We ran optB88-vdW on ZrTe2 [P-3m1] and found that its ΔH_f is -0.95 eV per atom. Measurements on ZrTe2 (P-3m1) find a formation enthalpy of -294.1 kJ/mol (powder, 298.15 K, fluorine combustion calorimetry). When Mo4Nb2N3 [C2/m] is calculated with DFT (PBEsol) (remark: doubtful: it includes the strain energy of another functional's geometry), the ΔH_f is -0.65 eV per atom. When Ge2Sc2S5 [P-3m1] is calculated with DFT-LDA, the ΔH_f is -1.33 eV per atom. When Ga2Ca [P6/mmm] is calculated with MS2, the ΔH_f is -0.48 eV per atom. Experimentally, Ga2Ca (P63/mmc) has a formation enthalpy of -116 kJ/mol (give or take 0.05, at 298 K, by liquid-gallium solution calorimetry). We ran SCAN on ordered Sn0.25Ge0.375Si0.375 [R3m] (remark: doubtful: it includes the strain energy of another functional's geometry) and found that its ΔH_f is 0.12 eV per atom. When Nb2WV2C5 [R-3m] is calculated with PET-OMAD-S (machine-learned potential), the ΔH_f is -0.40 eV per atom. We ran PET-MAD-S 1.6 (machine-learned potential) on ordered Sn0.5Ge0.25Si0.25 [P-4m2] and found that its ΔH_f is 0.09 eV per atom. We ran TPSS on PtIrW5Nb [Pmm2] (remark: doubtful: it includes the strain energy of another functional's geometry) and found that its ΔH_f is -0.05 eV per atom. We ran DFT (PBEsol) on BiHfSrKO6 [F-43m] (remark: doubtful: it includes the strain energy of another functional's geometry) and found that its ΔH_f is -2.33 eV per atom. We ran PET-MAD-S 1.6 (machine-learned potential) on AuNbP2 [R-3m] (remark: doubtful: it relaxed to a cell whose proportions differ from the given one's by over 8%) and found that its ΔH_f is -0.15 eV per atom. When MgBaF2Cl2 [Cm] is calculated with DFT (PBE), the ΔH_f is -2.96 eV per atom. We ran r2SCAN meta-GGA on SnAgY [P-62m] and found that its ΔH_f is -0.66 eV per atom.